Calculated properties

Calculations on scheelite-type GdLiF4 with revPBE yield a lattice constant a of 5.356 Å and a lattice constant c of 11.170 Å.
Calculations on TiEuO3 (#221) with vdW-DF-cx yield a lattice constant a of 3.886 Å. In the lab, it shows a = 3.905 Å (cubic perovskite).
Calculations on phenacite (Be2SiO4) with DFT (PBE) yield a lattice constant a of 12.591 Å and a lattice constant c of 8.324 Å. In the lab, it shows a = 12.472, c = 8.253 Å.
With r2SCAN+D4, we obtain for ZrCuCsS3 (#63) a lattice constant a of 3.773 Å, a lattice constant b of 15.409 Å and a lattice constant c of 9.830 Å. When ZrCuCsS3 (Cmcm) is measured, a = 3.781 Å (single crystal, 293 K, single-crystal X-ray diffraction, on the paper's own axes).
Calculations on orthorhombic ScLaO3 with hybrid DFT (HSE06) yield a lattice constant a of 5.791 Å, a lattice constant b of 8.086 Å and a lattice constant c of 5.660 Å. Experimentally, it has a = 5.794, b = 8.095, c = 5.678 Å (295 K, on the paper's own axes).
With DFT (PBEsol), we obtain for In3AgK2Se6 (#15) a lattice constant a of 11.654 Å, a lattice constant b of 11.650 Å, a lattice constant c of 21.312 Å and a cell angle β of 98.23 degrees.
Calculations on calcite-type GaBO3 with HSE06+D3 yield a lattice constant a of 4.557 Å and a lattice constant c of 14.129 Å. In experiments on it, a = 4.566, c = 14.176 Å (100 K, diffraction).
With DFT (PBEsol), we obtain for CuH (P63mc) a lattice constant a of 2.816 Å and a lattice constant c of 4.484 Å. Measurements on CuH (P63mc) find a = 2.893, c = 4.614 Å (diffraction).
With LAK, we obtain for cubic Laves phase Ru2La a lattice constant a of 7.907 Å. Measurements on Ru2La (Fd-3m) find a = 7.702 Å (cubic Laves phase, MgCu2 type).
Calculations on La3Si2 (#127) with PBE+D3 yield a lattice constant a of 7.834 Å and a lattice constant c of 4.369 Å. Experiment gives it a = 7.87, c = 4.5 Å.
Calculations on MoSi2-type Al2Os with r2SCAN-L yield a lattice constant a of 3.167 Å and a lattice constant c of 8.279 Å. Experimentally, Al2Os (I4/mmm) has a = 3.162, c = 8.302 Å.
With PBE0, we obtain for AlTa2C MAX phase a lattice constant a of 3.079 Å and a lattice constant c of 13.863 Å. Experimentally, it has a = 3.079, c = 13.854 Å (polycrystal, experiment).
Calculations on MnCsBr3 (#194) with optB88-vdW yield a lattice constant a of 7.588 Å and a lattice constant c of 6.390 Å. In experiments on it, a = 7.618 Å (CsNiCl3 type).
Calculations on rock salt RbI with r2SCAN+D4 yield a lattice constant a of 7.361 Å. In the lab, it shows a = 7.342 Å (fcc, 298 K).
Calculations on Ti5Si3 (#193) with DFT (PBEsol) yield a lattice constant a of 7.404 Å and a lattice constant c of 5.068 Å. Measurements on it find a = 7.45, c = 5.12 Å (D8_8).
With DFT (PBE), we obtain for rock-salt NaF (Fm-3m) a lattice constant a of 4.701 Å. In the lab, NaF (Fm-3m) shows a = 4.634 Å (villiaumite, rock salt, 298 K, X-ray diffraction).
Calculations on T′-CuNd2O4 (#139) with HSE06+D3 yield a lattice constant a of 3.919 Å and a lattice constant c of 12.067 Å. As measured, CuNd2O4 (I4/mmm) has a = 3.94 Å.
Calculations on V4GaS8 (#216) with r2SCAN+rVV10 yield a lattice constant a of 9.658 Å. Experiment gives it a = 9.661 Å (diffraction).
Calculations on V3LiO8 (#11) with revPBE+D3 yield a lattice constant a of 6.624 Å, a lattice constant b of 3.555 Å, a lattice constant c of 11.771 Å and a cell angle β of 104.46 degrees.
With PBE0, we obtain for LaNi12B6 (Cmc21) a lattice constant a of 9.518 Å, a lattice constant b of 7.348 Å and a lattice constant c of 10.967 Å. Measurements on it find a = 9.598, b = 7.414, c = 11.075 Å (diffraction, on the paper's own axes).
Calculations on Mn2BaSb2 (#139) with r2SCAN+D4 yield a lattice constant a of 4.401 Å and a lattice constant c of 14.309 Å. Measurements on Mn2BaSb2 (I4/mmm) find a = 4.397, c = 14.33 Å (tetragonal ThCr2Si2-type, single crystal, 300 K, single-crystal XRD).
Calculations on PbF2 (#225) with DFT-LDA yield a lattice constant a of 5.812 Å. Measurements on it find a = 5.927 Å (β, fluorite type).
Calculations on skutterudite CoAs3 (#204) with vdW-DF-cx yield a lattice constant a of 8.171 Å. Experimentally, CoAs3 (Im-3) has a = 8.204 Å.
With r2SCANh, we obtain for YbNaS2 (#166) a lattice constant a of 3.925 Å and a lattice constant c of 19.641 Å. As measured, YbNaS2 (R-3m) has a = 3.901, c = 19.736 Å (diffraction).
Calculations on Ga5Gd3O12 garnet with rev-vdW-DF2 yield a lattice constant a of 12.439 Å. Experimentally, it has a = 12.376 Å (garnet, flux grown).
With r2SCAN+rVV10, we obtain for tetragonal KHF2 a lattice constant a of 5.574 Å and a lattice constant c of 6.654 Å. Measurements on KHF2 (I4/mcm) find a = 5.67, c = 6.81 Å (tetragonal).
Calculations on orthorhombic NbAgO3 (#57) with HSE06+D3 yield a lattice constant a of 5.517 Å, a lattice constant b of 5.581 Å and a lattice constant c of 15.452 Å. When it is measured, a = 5.547, b = 5.604, c = 15.642 Å (polycrystal, 295 K, on the paper's own axes).
Calculations on Au2Sc (#139) with DFT-LDA yield a lattice constant a of 3.477 Å and a lattice constant c of 8.598 Å. Experiment gives it a = 3.508, c = 8.725 Å (MoSi2 type).
Calculations on B19 PtMo with B3LYP yield a lattice constant a of 4.509 Å, a lattice constant b of 2.754 Å and a lattice constant c of 5.018 Å. Experiment gives it a = 4.475, b = 2.729, c = 4.914 Å (on the paper's own axes).
Calculations on YAB (YAl3(BO3)4) (R32) with PBE+D3 yield a lattice constant a of 9.324 Å and a lattice constant c of 7.247 Å. Experiment gives YAl3(BO3)4 (R32) a = 9.288, c = 7.226 Å (huntite).
Calculations on orthorhombic NaBF4 with revPBE yield a lattice constant a of 7.163 Å, a lattice constant b of 6.643 Å and a lattice constant c of 7.116 Å. Experiment gives it a = 6.837, b = 6.262, c = 6.792 Å (diffraction, on the paper's own axes).
With optB88-vdW, we obtain for 1T-SnSe2 (P-3m1) a lattice constant a of 3.891 Å and a lattice constant c of 6.136 Å. In experiments on SnSe2 (P-3m1), a = 3.807, c = 6.128 Å (diffraction).